Simulation summary

* rutile SnO2: MACE-MPA-0 (machine-learned potential) atomic volume 13 Å3/atom; vs experiment: volume 11.91 Å³/atom (diffraction)
* Li2ClBr (space group Pmc21): DFT (LDA) atomic volume 21 Å3/atom
* ZrScRu6C2 (space group P4/mmm, No. 123), superlattice, 1/1 stacking: SevenNet-0 (machine-learned potential) atomic volume 14 Å3/atom
* ZrTiCl2F2 (space group P-3m1, No. 164), superlattice, 2/2 stacking: SevenNet-l3i5 (machine-learned potential) atomic volume 22 Å3/atom
* HfTiZr2N4 (space group P-6m2, No. 187), superlattice, 3/3 stacking: DFT (PBE) atomic volume 11 Å3/atom
* CoAg (space group P-6m2, No. 187): EAM (force field) atomic volume 14 Å3/atom
* Ta2W2Se7S (space group Cm), 1 + 1 superlattice: PBE+D3(BJ) atomic volume 20 Å3/atom
* CuAu-I-type Ga2SbAs, superlattice, 1/1 stacking: PET-MAD-S 1.6 (machine-learned potential) atomic volume 26 Å3/atom